Simulation summary

tetragonal TbTa4Fe10Al5 (No. 139), double counting: fixed, bands: r2scan, kelvin: 600 by r²SCAN+DMFT at 600 K with a fixed double counting, paramagnetic, with an assumed rate for phonons (remark: with mostly assumed scattering) -> electrical resistivity at 600 K from dynamical mean-field theory 208 μΩ cm, S(600 K) from paramagnetic DMFT 23 μV/K
hexagonal Ho5Al4 (No. 193) by the Hubbard-I limit (on PBEsol, with multiplets scaled to measurement) -> f-ion valence in the Hubbard-I approximation 3, energy to transfer an electron from the valence band to the f shell (Hubbard-I) 2.4 eV